Calculated properties

| crystal | symmetry | theory | result | experimental value |
|---|---|---|---|---|
| AlVTe$_{2}$O$_{8}$ | P2$_{1}$/c | vdW-DF2 | calculated minimum vertical gap between the valence and conduction bands 2.56 eV | band gap = 2.9 eV (UV-vis diffuse reflectance) |
| 1T-platinum disulfide | - | r2SCAN+D4 | average volume per atom 18.9 Å^3/atom | volume = 18.26 Å³/atom (diffraction) |
| Ba$_{2}$YGaTe$_{5}$ | Cmc2$_{1}$ | HSE06 | calculated E$_{gap}$ 1.16 eV | band gap = 1.08 eV (powder, diffuse reflectance) |
| iron(II) iodide (FeI$_{2}$) | P$\bar{3}$m1 | revTPSS | average volume per atom 39.6 Å^3/atom | - |
| Cs2HgSn3Se8 | P212121 | PBE | a 8.173 angstrom; unit-cell parameter b 13.633 angstrom; c 18.989 angstrom | a = 7.92, b = 12.666, c = 18.538 Å (293 K, diffraction, on the paper's own axes) |
| YbTe | Fm-3m | HSE06 | elastic stiffness c33 92.6 GPa; elastic stiffness c44 19.8 GPa; elastic stiffness c66 19.8 GPa | - |
| alpha-tin selenide | - | r2SCAN0 | electronic part of the relative permittivity (ε$_{el}$) 10.9 | electronic permittivity = 18 (single crystal, along b, 295 K, far-infrared reflectance) |
| RbTi2(PO4)3 | R-3c | rev-vdW-DF2 | calculated E$_{gap}$ 2.78 eV | - |
| rhombohedral Sb2Te3 | R-3m | r2SCAN-L | calculated minimum vertical gap between the valence and conduction bands 0.55 eV | - |
| auricupride (Cu$_{3}$Au) | - | r2SCAN0 | average volume per atom 13.1 Å^3/atom | volume = 13.08 Å³/atom (diffraction) |
| cubic SrF2 | Fm-3m | optB88-vdW | bulk modulus B$_{0}$ 71 GPa | bulk modulus = 71.37 GPa (fluorite, 298 K, adiabatic, ultrasonic pulse) |
| CaTa4O11 | P6322 | PBEsol | calculated E$_{gap}$ 3.62 eV | band gap = 4.4 eV (powder) |